Pb3SiGe4 (Amm2) by PET-MAD-S 1.6 (machine-learned potential) -> isotropic shear modulus μ (Hill approximation) 21.63 GPa, VRH Young's modulus 56.64 GPa, Poisson's ratio (Voigt–Reuss–Hill average) 0.309, longitudinal sound velocity v_l (polycrystalline) 3.422 km/s, polycrystalline transverse sound velocity 1.798 km/s, Debye temperature from elastic constants 194.5 K
AuPdZr4 (I422) by EAM (force field) -> C11 121.9 GPa, C12 147.5 GPa, C13 112.2 GPa, C33 166.5 GPa, C44 26.69 GPa
GaLa4PS2 (P2/m) by HISS+SOC -> electronic density of states near the Fermi level (within about 0.2 eV) 0.211 states/eV per atom
InB3Sb2As2 (Cm) by r2SCAN meta-GGA -> crystal density 5.856 g/cm3, mean nearest-neighbor separation 2.211 Å, lattice constant a 12.34 Å, unit cell dimension b 3.587 Å, cell parameter along the c axis 7.010 Å, lattice parameter β (conventional cell) 98.97 degrees
AlBNP (Pmc2_1) by PET-OMat-S (machine-learned potential) -> V/N 11.7 Å³/atom
NiPd3Mn4 (P4/mmm) by DFT-LDA -> magnetization M 2.19 μB/atom
InAlGa2As3Sb (Cm) by r2SCAN meta-GGA -> V/N 25.6 Å³/atom
Ag2MgSiS4 (I-42m), under 2 GPa pressure by DFT-LDA (remark: without LO-TO splitting) -> maximum zone-center phonon frequency (no LO-TO splitting) 515 cm^-1
ScHg2AgSe4 (I-42m) by SOGGA -> theoretical E_g (direct) 0.685 eV
Al2In2NP3 (Pmm2), ε_[010] = -1.5%, uniaxial by GGA-PBEsol -> lowest optical phonon frequency at Γ (imaginary shown as negative) 64.31 cm^-1
Cu2SrSiAs (I4mm) by GGA-PBEsol -> formation energy -0.50 eV per atom
HfGeO4 (I4_1/a) by PET-OMat-S+D3(BJ) (machine-learned potential) -> V/N 10.4 Å³/atom; vs measured: volume 10.34 Å³/atom (diffraction)
BaNa2SiTe4 (I-42m), keeping the Na2BaSiSe4 lattice by r2SCAN meta-GGA -> mean nearest-neighbor separation 2.656 Å, average distance from the Te site to its first coordination shell 2.451 Å
PdS2Cl6 (P-1), under 2 GPa pressure by rVV10 (remark: doubtful: it relaxed to a cell whose proportions differ from the given one's by over 8%) -> lowest optical phonon frequency at Γ (imaginary shown as negative) 62.48 cm^-1
Cu3ScMg2 (P4/mmm) by MACE-MPA-0 (machine-learned potential) -> V/N 16.2 Å³/atom
cristobalite-type AlPO4 (I-4), ε_[100] = +0.75%, uniaxial by N12-SX -> theoretical E_g (direct) 7.677 eV, E_strained − E_unstrained -0.097 meV per atom, tension-positive uniaxial stress 0.359 GPa
Zn4SSe3 (P3m1), under 3 GPa pressure by GGA-PBEsol (remark: without LO-TO splitting) -> maximum zone-center phonon frequency (no LO-TO splitting) 331 cm^-1
ZnBa (P4/mmm) by r2SCAN meta-GGA -> formation energy -0.16 eV per atom
MgSrGe (Pnma), keeping the SrMgSi lattice by HSE12 -> theoretical E_g (direct) 0.559 eV
AlTa4Ge (I422) by vdW-DF2 -> electronic density of states near the Fermi level (within about 0.2 eV) 0.655 states/eV per atom
AlZn3Sr2 (Cm) by PET-MAD-S 1.6 (machine-learned potential) -> lowest optical phonon frequency at Γ (imaginary shown as negative) 71.88 cm^-1
IrPbNaH6 (P3m1) by GGA-PBEsol -> lowest optical phonon frequency at Γ (imaginary shown as negative) 62.82 cm^-1, mean high-frequency relative permittivity 6.539, n_∞ (orientational average) 2.557, extraordinary minus ordinary refractive index -0.294
Cu5Si (P-62m), ε_[11-20] = -3%, uniaxial by r2SCAN meta-GGA -> average strain perpendicular to the loading direction 1.322 %
TlNaS (P4/nmm) by HSE06 hybrid DFT (remark: doubtful: it includes the strain energy of another functional's geometry) -> formation energy -0.68 eV per atom